First-principles data

Task: estimate the PET-OMat-S (machine-learned potential) result for rhombohedral ClLi4N (space group R-3m) (under biaxial strain of +0.5% in the (0001) plane).
Answer: cell volume per atom 12.8 Å³/atom

Q: What does HSE06 give for rhombohedral GeSi3 (space group R-3m)?
A: The cell volume per atom is 20.7 Å³/atom.

Task: estimate the r2SCAN result for TiFe4Au (space group F-43m) (remark: doubtful).
Answer: cell volume per atom 13.4 Å³/atom

Task: estimate the MACE-MPA-0 (machine-learned potential) result for Ru2AlSi2 (space group P-3m1).
Answer: cell volume per atom 14.8 Å³/atom

Q: What does PBEsol give for AuInS2 (space group R-3m)?
A: The cell volume per atom is 23.4 Å³/atom.

Task: estimate the vdW-DF-cx result for tetragonal GaHfIr2 (space group I4/mmm) (under biaxial strain of -2.4% in the (001) plane).
Answer: cell volume per atom 15.3 Å³/atom

Q: What does HISS give for Al4InP4Sb (space group I-4)?
A: The cell volume per atom is 22.7 Å³/atom.

Task: estimate the r2SCAN result for tetragonal AgAuInY (space group I-4m2).
Answer: cell volume per atom 20.9 Å³/atom

Q: What does OFR2 give for HfV3 (space group Fm-3m)?
A: The cell volume per atom is 15.0 Å³/atom.

Task: estimate the EAM (force field) result for tetragonal PdTa (space group P4/nmm) (remark: doubtful: it relaxed to a cell whose proportions differ from the given one's by over 8%).
Answer: cell volume per atom 17.1 Å³/atom

Task: estimate the r2SCAN-L result for antiperovskite AlCGd3.
Answer: cell volume per atom 23.9 Å³/atom

Task: estimate the optPBE-vdW result for antiperovskite InNSc3 (space group Pm-3m).
Answer: cell volume per atom 17.9 Å³/atom
Measurements on it find a volume of 17.60 Å³/atom (diffraction).

Q: What does r2SCAN+D4 give for Ba4SeTe3 (space group Pmmm) (at 6 GPa)?
A: The cell volume per atom is 36.5 Å³/atom.

Q: What does r2SCAN give for cubic MgTaZn2 (space group Fm-3m)?
A: The cell volume per atom is 16.1 Å³/atom.

Task: estimate the MACE-MPA-0 (machine-learned potential) result for rhombohedral HfNa2O6S (space group R-3).
Answer: cell volume per atom 10.5 Å³/atom

Task: estimate the PBEsol result for trigonal Cd3HgS2Te2 (space group P3m1) (uniaxial strain ε = +1% along [0001]).
Answer: cell volume per atom 29.4 Å³/atom

Q: What does r2SCAN give for cubic Mo2PtTi (space group F-43m)?
A: The cell volume per atom is 15.5 Å³/atom.

Task: estimate the PET-OMat-S (machine-learned potential) result for Lu2TeSeH2 (space group P-6m2) (1 + 1 superlattice).
Answer: cell volume per atom 17.0 Å³/atom

Q: What does BEEF-vdW give for monoclinic Ga3GeMg6Si2 (space group C2)?
A: The cell volume per atom is 19.9 Å³/atom.

Q: What does r2SCAN give for tetragonal AgCu2SbTe4 (space group I-42m) (under biaxial strain of +0.75% in the (110) plane)?
A: The cell volume per atom is 29.8 Å³/atom.

Task: estimate the MS2 result for rhombohedral AlAsInP (space group R3m) (under biaxial strain of -0.5% in the (0001) plane).
Answer: cell volume per atom 24.0 Å³/atom

Task: estimate the SevenNet-l3i5+D3(BJ) (machine-learned potential) result for triclinic AsF2O2Sb (space group P1).
Answer: cell volume per atom 16.9 Å³/atom

Task: estimate the PET-MAD-S 1.6 (machine-learned potential) result for trigonal AlB2P3 (space group P3m1) (under 2.5 GPa pressure).
Answer: cell volume per atom 14.0 Å³/atom

Q: What does r2SCAN give for monoclinic ClMgO4Ru (space group C2/m)?
A: The cell volume per atom is 17.3 Å³/atom.

Task: estimate the r2SCAN result for monoclinic MgO3Sn (space group P21/m) (uniaxial strain ε = -1.6% along [010]).
Answer: cell volume per atom 13.0 Å³/atom

Q: What does rMS-RPBEl give for orthorhombic MoN4Ta2W (space group Amm2)?
A: The cell volume per atom is 10.5 Å³/atom.

Q: What does PBEsol give for cubic AlIn3N4 (space group P-43m)?
A: The cell volume per atom is 14.0 Å³/atom.

Q: What does vdW-DF-cx give for cubic AlCs2F6Na (space group Fm-3m)?
A: The cell volume per atom is 15.7 Å³/atom.
Experimentally, AlCs2F6Na (R-3m) has a volume of 16.42 Å³/atom (diffraction).

Q: What does r2SCAN give for cassiterite (O2Sn) (uniaxial strain ε = +1.6% along [110])?
A: The cell volume per atom is 12.2 Å³/atom.
When unstrained O2Sn (P42/mnm) is measured, the volume is 11.91 Å³/atom (diffraction).

Q: What does MACE-MPA-0 (machine-learned potential) give for Hf2Pt3Al (space group R-3m)?
A: The cell volume per atom is 17.0 Å³/atom.

Task: estimate the LDA result for tetragonal AgPdY2 (space group P4/mmm).
Answer: cell volume per atom 21.1 Å³/atom

Q: What does r2SCAN give for hexagonal AlC2V4Zn (space group P-6m2)?
A: The cell volume per atom is 11.8 Å³/atom.